| crystal | symmetry | case | observed | functional | remark | result |
|---|---|---|---|---|---|---|
| MgZn2O3 | C2/m | +1.6% strain applied along the [100] axis | MgZn2O3 (alloy, P63mc): band gap = 3.99 eV (film, optical transmission) | DFT (PBEsol) | - | calculated band gap 1.62 eV |
| Mg3ZnO4 | P-43m | biaxially strained by -1% in the (001) plane | - | DFT (PBE) | without LO-TO splitting | highest zone-center phonon 527 cm-1 |
| MnFePd3Ni3 | Amm2 | biaxially strained by +3% in the (001) plane | - | RPBE | - | density of states within about 0.2 eV of the Fermi level 0.759 states/eV per atom; spin polarisation near the Fermi level -54.43 %; largest spin moment on one atom 3.796 μB; energy relative to the unstrained cell 12.10 meV/atom; mean in-plane stress, positive in tension 4.492 GPa |
| SnSi2O6 | C222 | - | - | PET-MAD-S 1.6 (machine-learned potential) | - | volume 16.2 Å³/atom |
| YPtBi | F-43m | -3% biaxial strain in the (111) plane | - | DFT (PBEsol) | - | lowest optical phonon at the zone centre (negative if imaginary) 114.5 cm⁻¹ |
| GeO | - | 2D form | - | HSE06@PBE | - | electron affinity 2.56 eV |
| rhombohedral LaGaO3 | - | biaxially strained by +0.75% in the (0001) plane | unstrained LaGaO3 (Pnma): band gap = 4.4 eV | rev-vdW-DF2 | - | calculated smallest direct gap 3.580 eV |
| HfTi3CN | Amm2 | -3% strain applied along the [100] axis | - | DFT (PBE) | - | calculated band gap 0.00 eV |